Simulation summary

With PET-OMat-S (machine-learned potential), we obtain for Zr2AuZn in #123 a lowest optical phonon frequency at Γ (imaginary shown as negative) of 84.70 cm^-1.
Calculations on Sr2Ca2Bi2S in #139 (-1.5% uniaxial strain along [001]) with DFT-HSE06 yield an average transverse strain of 0.215 %.
With TM, we obtain for ordered Sc0.5In0.5N in #160 a V/N of 15.1 A^3/atom.
With r2SCAN+D3(BJ), we obtain for ordered InSe2.5S0.5 in #1 (+1% uniaxial strain along [001]) a cell parameter a of 4.034 Å, a lattice constant b of 6.904 Å, a c-axis length of 8.996 Å, a volumetric mass density of 4.839 g/cm3, a mean distance to the closest neighbouring atom of 2.432 Å and a d_min(In–first shell) of 2.483 Å.
With DFT-HSE06, we obtain for antiperovskite La3InN a V/N of 27.1 A^3/atom. Experimentally, it has a volume of 26.96 Å³/atom (diffraction).
With DFT-r2SCAN, we obtain for B4 MgSe (+1.2% biaxial strain in the (11-20) plane) a total energy per atom referenced to zero strain of 1.732 meV per atom and an average in-plane stress (tensile positive) of 0.913 GPa.
Calculations on LiCa4P3N6 in #229 with SCAN+rVV10 yield an average DOS within approximately ±0.4 eV of the Fermi level of 0.328 states/eV per atom.
With r2SCAN-L, we obtain for Hf3TaN4 in #187 an average DOS within approximately ±0.2 eV of the Fermi level of 0.348 states/eV per atom.
Calculations on AlSiP in #160 with PET-MAD-S 1.6 (machine-learned potential) yield a V/N of 20.6 A^3/atom.
With r2SCAN+SOC, we obtain for ordered In0.5Ga0.25Al0.25As0.75P0.25 in #8 (-1% biaxial strain in the (001) plane) a V/N of 24.5 A^3/atom.
With r2SCAN+rVV10, we obtain for WMo2Se2Te4 in #187 (-4.5% biaxial strain in the (0001) plane) (remark: without LO-TO splitting) a highest phonon wavenumber at q = 0 (without LO–TO splitting) of 309 cm^-1.
Calculations on FeCo4Ni in P3m1 with DFT-PBEsol yield a second-order elastic constant C13 of 114.3 GPa, a second-order elastic constant C33 of 399.5 GPa, a second-order elastic constant C44 of 71.32 GPa, a largest local spin magnetic moment μ_spin of 2.130 μ_B, a VRH Poisson's ratio of 0.321 and a longitudinal acoustic velocity (polycrystalline average) of 6.010 km/s.
With DFT-r2SCAN, we obtain for W (+0.75% uniaxial strain along [110]) an electron-phonon coupling strength λ of 0.256 and an electronic mean free path ℓ at 300 K of 19.27 nm. In experiments on unstrained W (bcc, Im-3m), the electron–phonon coupling constant is 0.25.
With WC, we obtain for V2MoCo9 in #164 an average DOS within approximately ±0.4 eV of the Fermi level of 0.962 states/eV per atom.
Calculations on ordered Sn0.125Ge0.25Si0.625 in #25 (-3.6% biaxial strain in the (100) plane) with DFT-r2SCAN yield a total energy per atom referenced to zero strain of 34.32 meV per atom and an average in-plane stress (tensile positive) of -6.732 GPa.
Calculations on IrSF in #156 (at 4 GPa) with SevenNet-l3i5+D3(BJ) (machine-learned potential) (remark: without LO-TO splitting) yield a highest phonon wavenumber at q = 0 (without LO–TO splitting) of 440 cm^-1.